Calculated properties

Within WC, InGa3B4O12 [R32, rhombohedral] is found to have a calculated energy band gap of 2.3 eV.
HfO2 [Pca21] (+1.5% biaxial strain in the (001) plane, other dimensions held) was studied in hybrid DFT (HSE06), where its calculated energy band gap equals 5.9 eV. In the lab, unstrained HfO2 (monoclinic, P21/c) shows a band gap of 5.7 eV.
Within hybrid DFT (HSE06), CdLaScO4 [I4mm] is found to have a calculated energy band gap of 2.3 eV.
Within hybrid DFT (HSE06), icosahedral boron arsenide (B6As) is found to have a calculated energy band gap of 3.4 eV. In experiments on it, the band gap is 3.2 eV.
Within GLLB-SC, GaBS2 [P-6m2, hexagonal] (-1.2% biaxial strain in the (0001) plane) is found to have a calculated energy band gap of 2.2 eV.
GaAl2Sb3 [P3m1] (+2.4% uniaxial strain along [0001], other dimensions held) was studied in GW (G0W0 from PBE), where its calculated energy band gap equals 0.7 eV.
Pb2TiSnO6 [I4mm] (+1% uniaxial strain along [100]) was studied in LAK, where its calculated energy band gap equals 3.2 eV.
Within HSE06@PBE, SnSe2 [Ibam] (+1% uniaxial strain along [100]) is found to have a calculated energy band gap of 2.2 eV. Experimentally, unstrained SnSe2 (P-3m1) has a band gap of 1.03 eV.
Within SCAN, Hf4C3N [R-3m] is found to have a calculated energy band gap of 0.0 eV.
Sn5S4Se [Immm, orthorhombic] (+2% biaxial strain in the (001) plane) was studied in DFT (PBE), where its calculated energy band gap equals 0.0 eV. In experiments on SnS0.8Se0.2 (alloy, orthorhombic, Pnma), the smallest direct gap is 1.2 eV (film, UV-Vis transmission).
eta2-AlCu (+4.5% uniaxial strain along [001]) was studied in DFT (r2SCAN), where its calculated energy band gap equals 0.0 eV. Experiment gives unstrained AlCu (C2/m) a band gap of 0 eV (metallic, no gap).
Within r²SCAN+D3(BJ), In4Al2P3As3 [Pmm2] (-2% biaxial strain in the (001) plane) is found to have a calculated energy band gap of 1.2 eV.
Within DFT (PBEsol), TlCu2TaS4 [Ama2, orthorhombic] is found to have a calculated energy band gap of 1.6 eV.
Y2GaInN4 [Cm] was studied in hybrid DFT (HSE06), where its calculated energy band gap equals 1.7 eV.
GeSi7 [Cm, monoclinic] (at 1.5 GPa) was studied in GFN1-xTB (tight binding), where its calculated energy band gap equals 0.4 eV.
Within hybrid DFT (HSE06), a two-dimensional (2D) nanosheet of bismuth telluride is found to have a calculated energy band gap of 1.5 eV.
cubic perovskite potassium zinc fluoride (-2.4% uniaxial strain along [001], other dimensions held) was studied in GW (G0W0 from PBE) (remark: doubtful: the step to a band edge, which was taken from another method's bands, may not hold here), where its calculated energy band gap equals 7.1 eV.
hafnium germanate [Pmmn, orthorhombic] was studied in hybrid DFT (HSE06), where its calculated energy band gap equals 3.2 eV.
Within HSE06@PBE, Ca2PbSnF8 [P4mm, tetragonal] is found to have a calculated energy band gap of 4.3 eV.
AlB2-type yttrium diboride (+2.4% biaxial strain in the (0001) plane) was studied in DFT (r2SCAN), where its calculated energy band gap equals 0.0 eV. In experiments on unstrained YB2 (P6/mmm), the band gap is 0 eV (metallic, no gap).
Within HSE06@PBE, α-quartz SiO2 [P3221] is found to have a calculated energy band gap of 7.5 eV. In experiments on it, the band gap is 9.0 eV (quartz, approximate).
La2TaNbO8 [P2, monoclinic] (+1% uniaxial strain along [001], other dimensions held) was studied in AM05, where its calculated energy band gap equals 3.4 eV.
Within HSE06@PBE, Na2CdSnS4 [I-42m, tetragonal] is found to have a calculated energy band gap of 2.9 eV.
AsNbO4 [Pna21] (+2.4% uniaxial strain along [001]) was studied in GLLB-SC, where its calculated energy band gap equals 4.7 eV.